{"formula": "D019 V3Sn", "observed": "V3Sn (cubic, Pm-3n): formation enthalpy -66.9 kJ/mol (298 K)", "xc": "LDA", "enthalpy of formation [eV atom⁻¹]": 0.0}
{"formula": "anatase titanium dioxide", "sg": "I4_1/amd", "case": "-0.5% uniaxial strain parallel to [100]", "observed": "unstrained TiO2 (I41/amd): volume 11.35 Å³/atom (298 K, diffraction)", "xc": "MS0", "volume [Å³/atom]": 12}
{"formula": "TiSn3S8", "sg": "R-3m", "xc": "LDA", "remark": "doubtful: it includes the strain energy of another functional's geometry", "enthalpy of formation [eV atom⁻¹]": -0.7}
{"formula": "Rb2AgAuCl5F", "sg": "Fmm2", "xc": "r²SCAN", "enthalpy of formation [eV atom⁻¹]": -1.4}
{"formula": "Ba4HfSn2RuO12", "sg": "R-3m", "xc": "r²SCAN", "net magnetic moment μ [μ_B/atom]": 0.1}
{"formula": "ZrSe3 (zirconium triselenide)", "sg": "Cmcm", "xc": "r²SCAN+rVV10", "calculated smallest valence-to-conduction band gap at the same k-point [eV]": 0.861}
{"formula": "BaMgAuSi2", "sg": "I-4m2", "xc": "r²SCAN-L", "DOS within ~0.2 eV of E_F [states/eV per atom]": 0.289}
{"formula": "ScInPbCl6", "sg": "P312", "xc": "SevenNet-l3i5 (machine-learned potential)", "enthalpy of formation [eV atom⁻¹]": -1.6}
{"formula": "PbGe2Cl6", "sg": "C2/m", "case": "-2% uniaxial strain along [100]", "xc": "optB88-vdW", "hole effective mass (harmonic mean over directions) [m₀]": 2.470}
{"formula": "LaCoO3", "sg": "Imma", "case": "at 3 GPa", "xc": "HSE06", "highest spin magnetic moment among all atomic sites [μB]": 0.023}
{"formula": "2H-cesium nickel fluoride", "case": "↑↓↑↓ spin stacking of (0001) planes", "observed": "CsNiF3 (P63/mmc): ordered moment 2.26 μB (for Ni, neutron diffraction)", "xc": "r²SCAN", "highest spin magnetic moment among all atomic sites [μB]": 1.737, "energy with respect to the ferromagnetically initialized state [meV per Ni atom]": 8.64}
{"formula": "Hf3CuCo2", "sg": "P-3m1", "xc": "PBEsol+DMFT", "largest long-lived d-shell local moment in the paramagnetic state [μB]": 0.421, "largest instantaneous d-electron local moment [μB]": 1.499, "mass enhancement m*/m": 1.422}